Computed values

In the lab, unstrained SiC (3-layer polytype, F-43m) shows a highest zone-centre phonon of 795 cm⁻¹ (Raman). PBEsol gives 6H-SiC [P63mc] (+0.5% biaxial strain in the (10-10) plane) (remark: without LO-TO splitting) a top zone-centre optical mode of 923 1/cm.
HSE06 predicts that YCo2Ge2 [No. 139] (biaxial ε_∥ = -3%, (001) plane) has a lowest zone-center optical phonon frequency (negative if imaginary) of 154.2 1/cm.
r2SCAN+SOC gives Ca3Cd2 [No. 164] (fixed Ca3Ag2 cell) a density of electronic states g(E) within roughly 0.2 eV on either side of the Fermi level of 0.681 states/eV per atom.
PET-OMat-S (machine-learned potential) gives WTi2SiC4 [No. 156] a ΔH_f of 0.04 eV atom⁻¹.
MACE-MPA-0 (machine-learned potential) predicts that Ba2CuNiGe6 [No. 38] (at 4 gigapascals) has a volume of 20.2 Å^3/atom.
PET-OMat-S (machine-learned potential) predicts that Cd2Zn2S3Se [Pm] (remark: without LO-TO splitting) has a top zone-centre optical mode of 295 1/cm.
HISS+SOC gives In6P3Sb2As [C2/m] a density of electronic states g(E) within roughly 0.4 eV on either side of the Fermi level of 0.340 states/eV per atom and a formation energy referenced to the C2/m phases of In2PSb and In2PAs of 6.973 meV atom⁻¹.
WC gives TiIr2 [Cmmm] a density of electronic states g(E) within roughly 0.2 eV on either side of the Fermi level of 0.594 states/eV per atom.
optB86b-vdW gives SnBi2Se2Te2 [No. 160] (biaxial ε_∥ = +1.6%, (0001) plane) an elastic strain energy of 3.140 meV atom⁻¹ and an avg. in-plane stress (+ = tension) of 1.023 GPa.
MS-PBEl gives rock-salt TaC (biaxial ε_∥ = -0.5%, (110) plane) a density of electronic states g(E) within roughly 0.2 eV on either side of the Fermi level of 0.300 states/eV per atom, an average band velocity magnitude at E_F of 9.874 10⁵ m/s, an elastic strain energy of 1.124 meV atom⁻¹ and an avg. in-plane stress (+ = tension) of -3.292 GPa.
r2SCAN gives BaAgAu2Ga [No. 119] a product of resistivity and electron mean free path along the c direction of 25.25 10⁻¹⁶ Ω m².
rev-vdW-DF2 gives WSTe [No. 160] a volume of 21.5 Å^3/atom.
PET-OMAD-S (machine-learned potential) predicts that Sc2Te3 [R-3c] has a bulk modulus of 46 GPa.
LDA gives Ra2SO [No. 44] (remark: doubtful: it includes the strain energy of another functional's geometry) a formation energy referenced to the P63/mmc phases of RaO and RaS of 102.8 meV atom⁻¹.
Experimentally, CaMoO4 (I41/a) has a band gap of 4.5 eV (tetragonal scheelite, single crystal, optical absorption). r2SCANh gives scheelite-type CaMoO4 [I41/a] a theoretical band gap of 4.82 eV.
PET-OMat-S (machine-learned potential) gives FeCo5 [No. 189] a lowest zone-center optical phonon frequency (negative if imaginary) of 148.4 1/cm.
Stillinger-Weber (force field) predicts that ordered HgTe0.25Se0.75 [No. 215] has a bulk modulus of 49 GPa.
MACE-MPA-0 (machine-learned potential) predicts that SrPd2Zn [R-3m] has a lowest zone-center optical phonon frequency (negative if imaginary) of 68.19 1/cm.
PET-OMat-S (machine-learned potential) gives WNi6Zn [P4/mmm] (-1% biaxial strain in the (001) plane) a lowest zone-center optical phonon frequency (negative if imaginary) of 126.8 1/cm.
Experiment gives RuGa3 (P42/mnm) a = 6.473, c = 6.706 Å (diffraction). r2SCAN gives RuGa3 [No. 136] a crystal density of 7.339 g/cc, a mean NN distance of 2.446 Å, a unit cell dimension a of 6.460 Å, a cell length c of 6.727 Å and an avg. NN distance at the Ru site (9 neighbors) of 2.554 Å.
HSE06 predicts that BeO2 [No. 205] has a theoretical E_g^dir of 6.668 eV.
vdW-DF-cx gives Ti3Nb3C4Si2 [No. 156] a density of electronic states g(E) within roughly 0.4 eV on either side of the Fermi level of 0.374 states/eV per atom.
r2SCAN+D3(BJ) gives Sb2S3 [No. 14] (+1.6% (010) biaxial strain, out-of-plane dimension fixed) a mean NN distance of 2.468 Å, a minimum first-shell coordination distance d_min of Sb of 2.439 Å and a maximum first-shell bond length around antimony of 2.523 Å.
PBEsol predicts that Sr2SeS2 [C2/m] has a transverse sound velocity v_t of the polycrystalline aggregate of 2.010 km/s and a θ_D from the mean sound velocity of 226.3 K.